DFT results

Calculations on In2Al3PAs4 (space group Imm2) with PET-OMAD-S+D3(BJ) (machine-learned potential) yield a mean atomic volume of 24 Å3/atom.
Calculations on Al3PSb2 (space group Cm) with DFT-r2SCAN yield a mean atomic volume of 26 Å3/atom.
With DFT-PBEsol, we obtain for Bi2Se2S (space group Pnma) a mean atomic volume of 27 Å3/atom.
With PET-OMAD-S (machine-learned potential), we obtain for the thallium vanadium oxide TlVO3 (space group Pbcm) a mean atomic volume of 16 Å3/atom.
With DFT-PBE, we obtain for the hafnium titanium niobium oxide HfTiNb2O8 (space group C222) a mean atomic volume of 13 Å3/atom.
With DFT-PBE, we obtain for the tantalum tungsten oxide TaWO4 (space group Cmmm) a mean atomic volume of 12 Å3/atom.
With DFT-PBE, we obtain for the zinc lead tin arsenide Zn3PbSn2As6 (space group P-4m2) a mean atomic volume of 27 Å3/atom.
With PET-OMat-S (machine-learned potential), we obtain for the barium nickel fluoride BaNiF4 (space group Cmc2_1) a mean atomic volume of 15 Å3/atom. Experiment gives it a volume of 14.59 Å³/atom (296 K, diffraction).
With SevenNet-0 (machine-learned potential), we obtain for LaSO (space group Cmce) a mean atomic volume of 20 Å3/atom. In experiments on it, the volume is 19.43 Å³/atom (diffraction).
With PET-MAD-S 1.6 (machine-learned potential), we obtain for Bi4SeS3I4 (space group Pm) a mean atomic volume of 33 Å3/atom.
With PET-OMat-S (machine-learned potential), we obtain for the lead magnesium selenide PbMgSe2 (space group R-3m) a mean atomic volume of 25 Å3/atom.
With PET-OMAD-S (machine-learned potential), we obtain for the indium aluminum arsenide In3Al5As8 (space group Amm2) a mean atomic volume of 25 Å3/atom.